crystal; space group; case; theory; remark; result; experimental value
In2Co; Fddd; -; HSE06 hybrid DFT; -; cell volume per atom 18 Å^3/atom; volume 18.46 Å³/atom (diffraction)
GaInY4N2; P-6m2; -; r2SCAN meta-GGA; -; lowest Γ-point phonon frequency excluding acoustic modes (imaginary reported as negative) 57.90 cm⁻¹; -
InSe (indium monoselenide); C2/m; -0.5% isotropic strain within the (100) plane; r²SCANh; doubtful: the step to a band edge, which was taken from another method's bands, may not hold here; calculated VBM–CBM gap 2.0 eV; unstrained InSe (ε and β): band gap 1.25 eV (298 K, direct, approximate)
Hg3BeSe3Te; Amm2; -; r²SCAN-L; -; formation energy from the elements -0.2 eV atom⁻¹; -
Bi2Ag6Cu; P-62m; -; SG4; doubtful: the k-mesh, or the interpolation on it, may be too coarse; average DOS within approximately ±0.2 eV of the Fermi level 0.287 states/eV per atom; -
TiMo15; Pm-3m; -; HSE06 hybrid DFT; -; "longitudinal acoustic velocity (polycrystalline average) 6.725 km/s; polycrystalline transverse sound velocity 3.614 km/s; Debye temperature ΘD from the average sound velocity 483.1 K"; -
PbBi2O4; C2/m; -; MACE-MPA-0 (machine-learned potential); -; cell volume per atom 20 Å^3/atom; -
Hf3Al; Pm-3n; -; AM05; -; bulk elastic modulus 117 GPa; -
Cd3STe2; Imm2; -2% isotropic strain within the (001) plane; SOGGA; doubtful; directionally averaged hole effective mass (harmonic mean) 0.146 m_e; -
GeI3; R-3; -; GW (G0W0@r²SCAN); -; calculated min. direct gap 4.072 eV; -
Pb4CdS5; Immm; -; HSE06 hybrid DFT; -; formation energy from the elements -0.5 eV atom⁻¹; -
AlBN2; R3m; -; QSGW; -; calculated min. direct gap 6.398 eV; -
ordered TiIn0.8Ga0.2; P4/mmm; -; OFR2; -; average DOS within approximately ±0.2 eV of the Fermi level 0.775 states/eV per atom; -
ordered W0.75Mo0.25O3; Pmmm; +1.6% (010) biaxial strain, out-of-plane dimension fixed; r²SCAN+rVV10; doubtful; CBM effective mass 0.24 m_e; -
HgZnPb2Te4; P2/m; pressure: 6 GPa; GGA-PBEsol; -; cell volume per atom 26 Å^3/atom; -
SrAg2Ga3; P6/mmm; -; GGA-PBEsol; -; formation energy from the elements -0.3 eV atom⁻¹; -
IrCu4Al5; C2/m; -; GGA-PBEsol; -; cell volume per atom 14 Å^3/atom; -
cubic perovskite SrFeO3; Pm-3m; spins parallel; GGA-PBEsol; -; "largest atomic spin magnetic moment 2.665 μB; average DOS within approximately ±0.4 eV of the Fermi level 0.250 states/eV per atom; spin polarisation of the electronic states near the Fermi level -35.52 %"; SrFeO3 (cubic perovskite, Pm-3m): ordered moment 2.7 μB (for Fe, spiral order, near-stoichiometric oxygen)
FePd5; Cmmm; -; PET-OMat-S (machine-learned potential); -; cell volume per atom 15 Å^3/atom; -
HfZrTi2O8; Pm; -; GGA-PBEsol; -; cell volume per atom 11 Å^3/atom; -
Cu2CaSiSSe3; Cm; -; PBE0; -; calculated VBM–CBM gap 3.1 eV; -
B4N2PSb; Cm; -2% isotropic strain within the (100) plane; GFN1-xTB (tight binding); -; "average DOS within approximately ±0.2 eV of the Fermi level 0.086 states/eV per atom; energy relative to the unstrained structure 10.68 meV per atom; mean biaxial stress (tension positive) -8.056 GPa"; -
PdF2; P42/mnm; on the lattice of NiF2; GGA-PBEsol; -; "average distance from each atom to its closest neighbor 1.925 Å; mean distance between the palladium site and the 6 closest atoms 1.999 Å"; -
Mg2YAsO6; R3; -; GGA-PBEsol; doubtful: two programs disagree under PBEsol; directionally averaged hole effective mass (harmonic mean) 3.467 m_e; -
Ag3Cl5; C2/m; -; vdW-DF2; -; cell volume per atom 27 Å^3/atom; -
AlInZrHf; P4mm; -; HSE06 hybrid DFT; -; calculated VBM–CBM gap 0.0 eV; -
C10H10Br2N2; P-1; at 1 GPa; HISS; -; calculated min. direct gap 2.442 eV; -
Zn3Sr4Si; Pmm2; -; PET-MAD-S 1.6 (machine-learned potential); without LO-TO splitting; highest Γ-point phonon frequency 235 cm⁻¹; -
Al6GaNAs6; Cm; with the lattice vectors of GaAl6NP6; HSE06 hybrid DFT; -; calculated VBM–CBM gap 1.1 eV; -
Ni3Ge4; R-3m; -; SevenNet-l3i5 (machine-learned potential); -; bulk elastic modulus 129 GPa; -
LiCo2Zr2; Immm; -3% uniaxial strain parallel to [010]; MS2; -; cell volume per atom 15 Å^3/atom; -
AlGa5N2As4; P3m1; -; GGA-PBEsol; -; formation energy from the elements -0.1 eV atom⁻¹; -